Simulation summary

| crystal | space group | system | method | remark | result | measured |
|---|---|---|---|---|---|---|
| chalcopyrite silver aluminum telluride | - | - | r2SCAN+D4 | - | cell parameter a 6.348 angstrom; lattice parameter c 12.042 angstrom | a = 6.309, c = 11.85 Å (chalcopyrite, 298 K) |
| Os₄CeP₁₂ | Im-3 | - | BEEF-vdW | - | magnetization M 0.00 μB/atom | - |
| magnesium aluminate spinel | - | on the r2SCAN structure | HLE17 | - | calculated Eg 6.53 eV | - |
| alpha-lithium orthoborate | - | - | RPBE | of the electrons alone, at long wavelengths | refractive index n 1.61; linear birefringence 0.0830 | - |
| ammonium chloride (NH₄Cl) | P-43m | - | optB86b-vdW | - | heat of formation -0.65 eV/atom | NH4Cl (solid, Pm-3m): formation enthalpy = -314.4 kJ/mol (298 K) |
| trigonal magnesium bismuthide | - | - | r2SCANh | - | average volume per atom 27.7 Å³/atom | - |
| potassium (K) | Im-3m | - | r2SCAN, Reuss's bound at 300 K | - | compression modulus 3 GPa | bulk modulus = 3.1 GPa (bcc, 298 K) |
| CaTe2O5 | P21/c | - | BLYP | - | average volume per atom 19.7 Å³/atom | volume = 16.87 Å³/atom (293 K, diffraction) |
| scheelite yttrium lithium fluoride | - | - | B3LYP | - | compression modulus 83 GPa | bulk modulus = 80 GPa (equation-of-state fit to experimental data) |
| In₂SrAs₂ | P6₃/mmc | - | BLYP | - | cell parameter a 4.398 angstrom; lattice parameter c 18.639 angstrom | a = 4.222, c = 18.11 Å (hexagonal EuIn2P2 type, single crystal, 200 K, single-crystal X-ray diffraction) |
| potassium chloride (KCl) | - | - | GGA-PBE | of the electrons alone, at long wavelengths | refractive index n 1.51; linear birefringence 0.000 | refractive index = 1.472 (at 3800 nm) |
| hexaindium heptasulfide (In₆S₇) | P2₁/m | - | r2SCANh | - | average volume per atom 23.3 Å³/atom | volume = 22.86 Å³/atom (diffraction) |
| gadolinium hexaboride (GdB₆) | Pm-3m | - | optB86b-vdW | - | elastic stiffness coefficient c33 465 GPa; elastic stiffness coefficient c44 51.0 GPa; elastic stiffness coefficient c66 51.0 GPa | C44 = 42 GPa (single crystal, 200 K, ultrasonic) |
| rock-salt lanthanum antimonide | Fm-3m | - | vdW-DF-cx | - | heat of formation -1.27 eV/atom | formation enthalpy = -261.1 kJ/mol (300 K, direct-reaction isoperibol calorimetry) |
| C15 ZrFe2 | Fd-3m | - | GGA-PBE | - | heat of formation -0.30 eV/atom | formation enthalpy = -75 kJ/mol, or -0.26 eV/atom |
| Cr2(SO4)3 | R-3 | - | vdW-DF3-opt2 | - | heat of formation -1.59 eV/atom | formation enthalpy = -695.7 kcal/mol, or -1.775 eV/atom (298 K) |